First-principles data

compound	symmetry	method	remark	result	lab value
KLuBeF6	P21/m	HSE06 hybrid DFT	-	calculated direct gap E_g^dir 9.97 eV; calculated E_gap with SO coupling 9.79 eV; calculated direct band gap with SOC 9.94 eV	-
stillwellite-type strontium boroarsenate	-	GW (G0W0 from r²SCAN)	-	calculated direct gap E_g^dir 7.03 eV; QP renormalization factor Z_VBM 0.81; quasiparticle residue at the bottom of the conduction band 0.85; calculated E_gap with SO coupling 7.03 eV; calculated direct band gap with SOC 7.03 eV	-
orthorhombic Ho3ReO7	C2221	HSE06 hybrid DFT	4f levels left out	calculated direct gap E_g^dir 1.88 eV	-
orthorhombic Cu2CoO3	Pmmn	GW (G0W0 from r²SCAN)	-	calculated direct gap E_g^dir 1.94 eV; QP renormalization factor Z_VBM 0.59; quasiparticle residue at the bottom of the conduction band 0.62	Cu2CoO3 (Pmmn): band gap 1.34 eV (nanostructure, diffuse reflectance)
C18H14F2N2Si	P-1	HSE06 hybrid DFT	-	calculated direct gap E_g^dir 3.01 eV; calculated E_gap with SO coupling 2.94 eV	-
monoclinic C8H12N2NiO4S2	P21	HSE06 hybrid DFT	-	calculated direct gap E_g^dir 5.11 eV	-
monoclinic C8H24Cl2N2Si4	P21/c	r²SCAN+rVV10	-	calculated direct gap E_g^dir 5.31 eV	-
monoclinic CH6BeCl3P	Pc	r²SCAN+rVV10	-	calculated direct gap E_g^dir 5.87 eV	-
triclinic LiCuP3O9	P-1	HSE06 hybrid DFT	-	calculated direct gap E_g^dir 4.59 eV	-
triclinic KCrH4	P-1	HSE06 hybrid DFT	-	calculated direct gap E_g^dir 4.33 eV	-
monoclinic Sb2Te3 (diantimony tritelluride)	C2/m	HSE06 hybrid DFT	-	calculated direct gap E_g^dir 0.78 eV; calculated E_gap with SO coupling 0.42 eV; calculated direct band gap with SOC 0.57 eV	Sb2Te3 (R-3m): band gap 0.28 eV
monoclinic K2CrNp2S6	C2/m	r²SCAN+rVV10	-	calculated direct gap E_g^dir 0.47 eV; calculated E_gap with SO coupling 0.24 eV	-